{"formula": "V2TiB2", "sg": "Cmmm", "xc": "r2SCAN", "mean atomic volume [Å³ per atom]": 10.4}
{"formula": "Hf3N2", "sg": "P-3m1", "xc": "r2SCAN+rVV10", "mean atomic volume [Å³ per atom]": 13.7}
{"formula": "Ca3Sr3P4", "sg": "P3m1", "xc": "LAK", "theoretical lowest direct bandgap [eV]": 2.28}
{"formula": "KLiYF5", "sg": "P21/c", "xc": "r2SCAN", "mean atomic volume [Å³ per atom]": 13.5, "observed": "volume = 13.68 Å³/atom (diffraction)"}
{"formula": "CrMnSm2O6", "sg": "P2_1/c", "xc": "r2SCAN", "remark": "4f moments left out; the magnetic order is undecided", "maximum magnetic moment on an individual atom [Bohr magnetons]": 3.17, "magnetic polarization J [T]": 0.10, "FM stabilisation energy against the most favourable competing order [meV per magnetic atom]": -15}
{"formula": "MoBe2I2Cl5", "sg": "Pma2", "xc": "r2SCAN+U", "calculated density [g/cm3]": 2.91, "decomposition energy (negative if stable) [meV atom⁻¹]": 38}
{"formula": "RbFeSe2O8", "sg": "C2/m", "xc": "r2SCAN", "calculated density [g/cm3]": 3.43, "decomposition energy (negative if stable) [meV atom⁻¹]": 34, "cohesion energy [eV/atom]": 3.88}
{"formula": "Cr5MnO16", "sg": "P2_1/c", "xc": "r2SCAN+U", "mean atomic volume [Å³ per atom]": 13.7}
{"formula": "In2Nb3Tc3Te6", "sg": "P-6", "xc": "r2SCAN+rVV10", "theoretical energy gap [eV]": 0.52}
{"formula": "AlGeTe", "sg": "P-3m1", "xc": "r2SCAN+rVV10", "calculated density [g/cm3]": 4.47, "decomposition energy (negative if stable) [meV atom⁻¹]": -35, "cohesion energy [eV/atom]": 3.77}
{"formula": "Bi25O24Cl27", "sg": "Cmmm", "case": "non-spin-polarized", "xc": "r2SCAN+rVV10", "theoretical energy gap [eV]": 1.87}
{"formula": "Ir2Lu", "sg": "P6_3/mmc", "xc": "PBE", "total magnetic moment per atom [μB per atom]": 0.00}
{"formula": "NaCuFe2Se4", "sg": "Cm", "xc": "r2SCAN", "mean atomic volume [Å³ per atom]": 24.9}
{"formula": "Al3Co5O12", "sg": "Pc", "xc": "r2SCAN+U", "total magnetic moment per atom [μB per atom]": 0.00}
{"formula": "Hg3S2Cl2", "sg": "F222", "xc": "r2SCAN", "E_form [eV/atom]": -0.51}
{"formula": "KOH·H2O", "sg": "P2_1", "xc": "HSE06+D3", "total magnetic moment per atom [μB per atom]": 0.00}